Computed values

When beta-lithium beryllium silicate is calculated with r²SCAN+rVV10, the electron density-of-states effective mass is 0.57 m0, the density of states effective mass of holes mdh is 3.97 m0, the smallest splitting between the lowest and next conduction bands near the conduction band minimum is 2.49 eV, the electron effective mass in the lightest direction is 0.56 m0, the heaviest principal electron mass is 0.58 m0 and the energy separation between the CBM and the opposite-spin conduction band edge is 0.00 eV. We ran r²SCAN+rVV10 on K2PbBe2F8 in R-3m and found that its electron density-of-states effective mass is 2.95 m0, its density of states effective mass of holes mdh is 15.41 m0, its smallest splitting between the lowest and next conduction bands near the conduction band minimum is 0.93 eV, its electron effective mass in the lightest direction is 1.17 m0, its heaviest principal electron mass is 2.19 m0 and its energy separation between the CBM and the opposite-spin conduction band edge is 0.00 eV. We ran a calculation of effective masses (r²SCAN on HSE06's structure, without spin-orbit coupling) on Na2MgSiO4 in Pc and found that its electron density-of-states effective mass is 0.46 m0, its density of states effective mass of holes mdh is 7.08 m0, its avg. mh* is 7.05 m0, its smallest splitting between the lowest and next conduction bands near the conduction band minimum is 2.84 eV, its electron effective mass in the lightest direction is 0.46 m0 and its heaviest principal electron mass is 0.47 m0. We ran r²SCAN+rVV10, without spin-orbit coupling, at 300 K on Y3BiS6 in P21/m and found that its electron density-of-states effective mass is 0.92 m0 and its density of states effective mass of holes mdh is 2.94 m0. When elpasolite cesium silver bismuth bromide is calculated with DFT-r2SCAN, the electron density-of-states effective mass is 0.76 m0, the density of states effective mass of holes mdh is 1.10 m0, the average hole effective mass (r2SCAN) is 0.41 m0, the smallest splitting between the lowest and next conduction bands near the conduction band minimum is 2.01 eV, the electron effective mass in the lightest direction is 0.30 m0 and the heaviest principal electron mass is 0.30 m0. We ran r²SCAN+U+rVV10, without spin-orbit coupling, at 300 K on BiGaO3 in Pnma and found that its electron density-of-states effective mass is 1.62 m0 and its density of states effective mass of holes mdh is 3.45 m0. We ran DFT-r2SCAN on Zn3BeO4 in I-42m and found that its electron density-of-states effective mass is 0.29 m0, its density of states effective mass of holes mdh is 3.10 m0, its smallest splitting between the lowest and next conduction bands near the conduction band minimum is 3.91 eV, its electron effective mass in the lightest direction is 0.29 m0, its heaviest principal electron mass is 0.30 m0 and its energy separation between the CBM and the opposite-spin conduction band edge is 0.00 eV. We ran r²SCAN+rVV10, without spin-orbit coupling, at 300 K on MgGa2SiN4 in I-42m and found that its electron density-of-states effective mass is 0.28 m0 and its density of states effective mass of holes mdh is 1.87 m0. We ran DFT-r2SCAN on TlPaO3 in Pm-3m and found that its electron density-of-states effective mass is 4.85 m0, its density of states effective mass of holes mdh is 1.79 m0, its smallest splitting between the lowest and next conduction bands near the conduction band minimum is 0.31 eV, its electron effective mass in the lightest direction is 2.60 m0, its heaviest principal electron mass is 2.60 m0 and its energy separation between the CBM and the opposite-spin conduction band edge is 0.00 eV. We ran r²SCAN+rVV10 on Zn2BeO3 in Cmc21 and found that its electron density-of-states effective mass is 0.33 m0, its density of states effective mass of holes mdh is 2.11 m0, its smallest splitting between the lowest and next conduction bands near the conduction band minimum is 4.05 eV, its electron effective mass in the lightest direction is 0.33 m0, its heaviest principal electron mass is 0.35 m0 and its energy separation between the CBM and the opposite-spin conduction band edge is 0.00 eV. We ran DFT-r2SCAN on LiCaP in Pnma and found that its electron density-of-states effective mass is 0.94 m0, its density of states effective mass of holes mdh is 0.56 m0, its average hole effective mass (r2SCAN) is 0.50 m0, its smallest splitting between the lowest and next conduction bands near the conduction band minimum is 0.00 eV, its electron effective mass in the lightest direction is 0.26 m0 and its heaviest principal electron mass is 1.39 m0. When ordered Cd0.8Zn0.2Te in I-4 is calculated with r²SCAN+rVV10, the electron density-of-states effective mass is 0.10 m0, the density of states effective mass of holes mdh is 1.61 m0, the smallest splitting between the lowest and next conduction bands near the conduction band minimum is 2.59 eV, the electron effective mass in the lightest direction is 0.10 m0, the heaviest principal electron mass is 0.10 m0 and the energy separation between the CBM and the opposite-spin conduction band edge is 0.00 eV. We ran r²SCAN+rVV10 on CdGa4Sb4Se in R3m and found that its electron density-of-states effective mass is 0.04 m0, its density of states effective mass of holes mdh is 0.90 m0, its smallest splitting between the lowest and next conduction bands near the conduction band minimum is 0.20 eV, its electron effective mass in the lightest direction is 0.05 m0, its heaviest principal electron mass is 0.06 m0 and its energy separation between the CBM and the opposite-spin conduction band edge is 0.00 eV. We ran DFT-r2SCAN on Cu2InBSe4 in I-4 and found that its electron density-of-states effective mass is 0.12 m0, its density of states effective mass of holes mdh is 3.75 m0, its smallest splitting between the lowest and next conduction bands near the conduction band minimum is 1.15 eV, its electron effective mass in the lightest direction is 0.12 m0, its heaviest principal electron mass is 0.15 m0 and its energy separation between the CBM and the opposite-spin conduction band edge is 0.00 eV. When orthorhombic cadmium stannate is calculated with r²SCAN+rVV10, the electron density-of-states effective mass is 0.18 m0, the density of states effective mass of holes mdh is 7.17 m0, the smallest splitting between the lowest and next conduction bands near the conduction band minimum is 2.96 eV, the electron effective mass in the lightest direction is 0.18 m0, the heaviest principal electron mass is 0.20 m0 and the energy separation between the CBM and the opposite-spin conduction band edge is 0.00 eV. In experiments on Cd2SnO4 (alloy, Fd-3m), the electron mass is 0.33 m_e (film, conductivity). When Zn3SeS2 in Cc is calculated with DFT-r2SCAN, the electron density-of-states effective mass is 0.17 m0, the density of states effective mass of holes mdh is 1.41 m0, the smallest splitting between the lowest and next conduction bands near the conduction band minimum is 1.05 eV, the electron effective mass in the lightest direction is 0.18 m0, the heaviest principal electron mass is 0.18 m0 and the energy separation between the CBM and the opposite-spin conduction band edge is 0.00 eV.